| formula | space group | system | observed | functional | remark | result |
|---|---|---|---|---|---|---|
| Zn2CdHg2Se2Te3 | P1 | P1 order with 59% unlike pairs | - | PBEsol | - | volume per atom 29.2 Å³/atom |
| TaW₃Se₇Te | P3m1, No. 156 | - | - | rVV10 | - | heat of formation -0.43 eV atom⁻¹ |
| PdTeI₂ | P2₁/m, No. 11 | [100], [010] shear strain component = +1.5% | - | PBEsol+DMFT | - | largest long-lived d-shell local moment in the paramagnetic state 0.021 μ_B; largest equal-time local magnetic moment of any d shell 0.713 μ_B; m*/m_band 1.011 |
| BaAgCuSb₂ (barium silver copper antimonide) | P4/nmm, No. 129 | - | - | PET-MAD-S 1.6 (machine-learned potential) | - | C44 36.50 GPa; polycrystalline Poisson's ratio ν (Hill average) 0.293; polycrystalline longitudinal sound velocity 3.612 km s⁻¹; shear sound speed (polycrystalline) 1.953 km s⁻¹; Debye temperature ΘD from the average sound velocity 221.7 K |
| wurtz-kesterite Li₂ZnSnS₄ | - | - | - | r2SCAN | - | direction-averaged hole mass mh (harmonic mean) 0.799 m_e |
| Sn₂WMoS₈ (tin tungsten molybdenum sulfide) | P3m1, No. 156 | [11̄00] axis strained uniaxially by -1% | - | rev-vdW-DF2 | doubtful: the cells may differ in a second way, such as a distortion that only some of them made, so their differences needn't come from the stated change | E_strained − E_unstrained 0.676 meV per atom |
| intermetallic W₃MoCu₂Al₁₀ | P4/mmm, No. 123 | +0.5% (001) biaxial strain | - | r2SCAN | - | volume per atom 14.6 Å³/atom |
| PdHF₆ | C2/m, No. 12 | - | - | optB88-vdW | without LO-TO splitting | ω_max(Γ) 1298 cm⁻¹ |
| YPdGeSi | Cmcm, No. 63 | - | - | r2SCAN-L | - | density of states within about 0.2 eV of the Fermi energy 0.307 states/eV per atom |
| Mo₃TaSe₈ (molybdenum tantalum selenide) | P3̄m1, No. 164 | - | - | rVV10 | - | calculated E_gap 0.00 eV |
| SrSn₂Te₃ (strontium tin telluride) | P3̄m1, No. 164 | - | - | r2SCAN+rVV10 | - | me* 0.19 m_e |
| intermetallic HfMn₂Ni₉ | I4/mmm, No. 139 | I4/mmm chemical order, 67% hetero-pairs | - | PBEsol | - | bulk modulus 203 GPa |
| KLaSSe | R3m | - | - | PBEsol | - | C13 22.19 GPa; C33 52.14 GPa; C44 21.38 GPa; polycrystalline Poisson's ratio ν (Hill average) 0.253; polycrystalline longitudinal sound velocity 4.073 km s⁻¹; shear sound speed (polycrystalline) 2.342 km s⁻¹ |
| intermetallic NiTa₃Nb₂Ru₆ | P4mm, No. 99 | - | - | r2SCAN | - | crystallographic density Dx 12.66 g/cc; average nearest-neighbour interatomic distance 2.660 Å; cell length a 3.132 Å; lattice parameter c 18.64 Å; average nearest-neighbor distance at the 8-coordinate Ni site 2.579 Å |
| WFeB₂ (tungsten iron boride) | Pnma, No. 62 | [001] axis strained uniaxially by -1% | - | r2SCAN | - | distance from Fe to its farthest first-shell neighbor 2.053 Å; average Poisson strain 0.268 % |
| Pd₃TaTeSe₇ | Pm, No. 6 | ε = +2.4% along [001], all other strain components zero | - | r2SCAN+SOC | - | density of states within about 0.4 eV of the Fermi energy 0.366 states/eV per atom |
| intermetallic Ni₂Pd | P2/m, No. 10 | - | - | PBEsol | - | volume per atom 11.9 Å³/atom |
| Sr₄Sb₂O | I4mm, No. 107 | - | - | r2SCAN | - | direction-averaged hole mass mh (harmonic mean) 0.319 m_e; modulus of rigidity (Hill average) 28.31 GPa; VRH-averaged elastic modulus E 69.29 GPa; C11 93.48 GPa; C12 21.13 GPa |
| SiSn | P3̄m1, No. 164 | - | - | PET-OMAD-S (machine-learned potential) | without LO-TO splitting | ω_max(Γ) 436 cm⁻¹ |
| CsRb₃Pd₂H₈ (cesium rubidium palladium hydride) | P4̄, No. 81 | 1 GPa | - | HSE06 | - | calculated direct gap Eg,dir 4.296 eV |
| intermetallic FeCo₃ | Pm3̄m, No. 221 | keeping the TiCo₃ lattice | - | HSE06 | - | density of states within about 0.2 eV of the Fermi energy 0.397 states/eV per atom; electron spin polarization in an energy window around EF -41.03 %; largest atomic spin magnetic moment 3.193 μ_B |
| rock-salt KBr | Fm-3m | - | band gap 7.4 eV | HSE06 | - | calculated E_gap 5.54 eV |
| intermetallic WCoPt₂ | P4/mmm, No. 123 | - | - | r2SCAN | not the ground state | magnetization M 0.55 Bohr magnetons per atom |
| GaBAs2 | R3m | - | - | r2SCAN | - | calculated direct gap Eg,dir 0.433 eV |